Calculated properties

Q: What does PBEsol give for Hf3 Pb3 Pd2 [P-62m]?
A: The calculated Eg is 0.0 eV.

Task: estimate the HSE12s result for barium acetylide [C2/c].
Answer: calculated Eg 3.3 eV

Task: estimate the PBEsol+U result for delafossite ScCuO2 [R-3m].
Answer: calculated Eg 2.7 eV
In the lab, ScCuO2 (R-3m) shows an optical gap of 3.88 eV (3-layer polytype, powder, UV-vis absorption spectra).

Q: What does N12-SX give for As1 Ba2 Sb1 Zn1 [Cmc21] (lattice fixed to that of Sr2ZnAsSb)?
A: The calculated Eg is 0.5 eV.

Task: estimate the HSE06 result for Ba1 O9 Sr2 Ti3 [P4/mmm].
Answer: calculated Eg 3.2 eV

Q: What does PBEsol+SOC give for UPdAs2 [P4/nmm]?
A: The calculated Eg is 0.0 eV.

Task: estimate the revTPSS result for La3 N2 Sn1 [I4/mmm].
Answer: calculated Eg 0.0 eV

Q: What does r2SCAN+D3(BJ) give for dicyanogen [Pbca] (pressure: 1 GPa)?
A: The calculated Eg is 4.5 eV.

Task: estimate the r2SCAN result for Cu1 O8 V3 [C2/m] (ε_biax = -1% in the (010) plane) (remark: doubtful: the gap is so narrow that the bands may be crossed or inverted).
Answer: calculated Eg 0.1 eV

Q: What does LDA give for C20H12N4NiS8 [P-1] (pressure: 3 GPa)?
A: The calculated Eg is 0.0 eV.

Q: What does HSE06 give for Ca3Sn2GeF18 [R32] (on the lattice of Sr3Sn2GeF18)?
A: The calculated Eg is 7.5 eV.

Task: estimate the HSE06 result for D019 WCo3 (ε_biax = -2.4% in the (0001) plane).
Answer: calculated Eg 0.0 eV

Q: What does HSE06 give for CdAlSbSe [R3m]?
A: The calculated Eg is 1.2 eV.

Task: estimate the PBEsol result for Ca1 H5 Ti1 [Imma].
Answer: calculated Eg 0.0 eV

Q: What does TPSSh give for Cu6 Pb1 Se8 W1 [F-43m] (remark: doubtful: the run may have ended in a false, metastable or unconverged electronic or spin state)?
A: The calculated Eg is 0.2 eV.

Task: estimate the optB88-vdW result for Se2 Sr1 [C2/c] (remark: doubtful: differences from other cells or methods may come from unequal k-meshes, smearings or other settings).
Answer: calculated Eg 0.3 eV

Q: What does BEEF-vdW give for Fe2 Ni5 Pd5 [Pmmm] (ordered, space group Pmmm, 67% unlike pairs)?
A: The calculated Eg is 0.0 eV.

Task: estimate the HSE06 result for Cd3 Hg3 S2 Se4 [P3m1].
Answer: calculated Eg 0.6 eV

Task: estimate the PBEsol result for BaCu2SiSe4 [I222] (+1.6% uniaxial strain along [100], other dimensions held).
Answer: calculated Eg 0.4 eV
Experiment gives unstrained BaCu2SiSe4 (trigonal) a band gap of 2.62 eV (single crystal).

Q: What does r2SCAN give for TaTiPtAl3 [P-3m1] (P-3m1 order with 25% unlike pairs)?
A: The calculated Eg is 0.0 eV.

Task: estimate the HSEsol result for Tl2BaPb2Te4 [C2/m].
Answer: calculated Eg 0.8 eV

Q: What does r2SCAN+D4 give for antimonyl chloride [P4/nmm] (lattice fixed to that of SbOBr)?
A: The calculated Eg is 2.2 eV.

Task: estimate the HSE06 result for In1 N2 Zr1 [P4/mmm].
Answer: calculated Eg 0.0 eV

Q: What does HSE06 give for Mn3Ir4Ga [Pmmm] (-0.8% biaxial strain in the (001) plane)?
A: The calculated Eg is 0.0 eV.